[vdW-DF-cx] Be2SeTe (I-42d), under biaxial strain of +0.75% in the (100) plane: calculated smallest direct gap = 2.231 eV
[PET-OMat-S (machine-learned potential)] La4NiGa3 (Pmm2): lowest optical phonon at the zone centre (negative if imaginary) = 23.70 cm⁻¹
[mBEEF] Pt3Au2 (P-3m1), +3% biaxial strain in the (11-20) plane: calculated band gap = 0.0 eV
[PET-OMat-S (machine-learned potential)] TiIr2Ga (I4/mmm): shear modulus (Hill average) = 87.14 GPa, Young's modulus (Hill average) = 231.6 GPa, elastic constant C11 = 307.7 GPa, elastic constant C12 = 185.7 GPa, elastic constant C13 = 188.9 GPa, elastic constant C33 = 289.6 GPa
[r2SCAN] CaNiCu4 (P-6m2): resistivity times mean free path, ρλ (along c) = 11.82 10⁻¹⁶ Ω m²
[BLYP] Pd2B (Pnnm): volume = 14 Å³ per atom [observed: volume 12.47 Å³/atom (diffraction)]
[r2SCAN] Cd5S4Se (R3m) (remark: doubtful): mean electronic relative permittivity = 5.718, long-wavelength refractive index (mean over directions) = 2.391
[MACE-MPA-0 (machine-learned potential)] ZrCuGa2 (P4/nmm) (remark: without LO-TO splitting): top optical phonon = 216 cm⁻¹
[LDA] K3AuO (Pm-3m): calculated smallest direct gap = 0.418 eV
[LDA] InGeGaTe3 (I4mm): volume = 26 Å³ per atom
[HSE06] W5Ag (Cmmm): density of states within about 0.4 eV of the Fermi level = 0.588 states/eV per atom
[PBE0-1/3] HfSnS4 (P3m1): calculated smallest direct gap = 3.871 eV
[PBEsol] RbAgS (P-6m2): calculated smallest direct gap = 0.312 eV
[PBEsol] Mg6S2Te3Se (Cm): volume = 28 Å³ per atom
[GAM] NaIrSe2 (R-3m): lowest optical phonon at the zone centre (negative if imaginary) = 83.56 cm⁻¹
[PET-OMat-S (machine-learned potential)] CaNi3Zn2 (P6/mmm): energy of formation = -0.3 eV per atom
[r2SCAN] AgPt (P4/nmm), (4,4) superlattice: density = 15.57 g/cm³, mean distance to the nearest neighbour = 2.794 Å, lattice constant a = 2.810 Å, lattice constant c = 16.37 Å, mean distance from Ag to its 12 nearest neighbours = 2.873 Å, mean distance from Pt to its 12 nearest neighbours = 2.804 Å
[BLYP] MgNb2Si2 (P4/mbm): energy of formation = -0.3 eV per atom
[BEEF-vdW] NbTaC2 (P4mm): volume = 11 Å³ per atom
[BEEF-vdW] LuHfGe4 (Pm): volume = 19 Å³ per atom
[SevenNet-l3i5 (machine-learned potential)] LaPdAg2 (R3m), on the lattice of LaPdCu2 (remark: without LO-TO splitting): top optical phonon = 226 cm⁻¹
[HSE06] BaSrLuAsO6 (F-43m): calculated band gap = 5.3 eV
[rVV10] Hf3SSe5 (P31m): hole mass (harmonic mean over directions) = 0.471 m_e, shear modulus (Hill average) = 23.34 GPa, Young's modulus (Hill average) = 57.59 GPa, elastic constant C11 = 115.5 GPa, elastic constant C12 = 24.01 GPa, elastic constant C13 = 11.06 GPa
[r2SCAN] Cu2PS4 (I-42m), ε_biax = +2.4% in the (001) plane, all other strains zero: density of states within about 0.2 eV of the Fermi level = 0.923 states/eV per atom, energy relative to the unstrained cell = 5.913 meV/atom, mean in-plane stress, positive in tension = 1.988 GPa